Simulation summary

Formula, Symmetry, System, Method, Calculated band gap [eV], experimental value
sylvanite (AgAuTe4), -, -, PBE0, 0.7, "band gap 0 eV (metallic, no gap)"
Bi2I4O13, P212121, geometry: r2SCAN, DD-RSH-CAM with r²SCAN's spin-orbit coupling, 5.1, -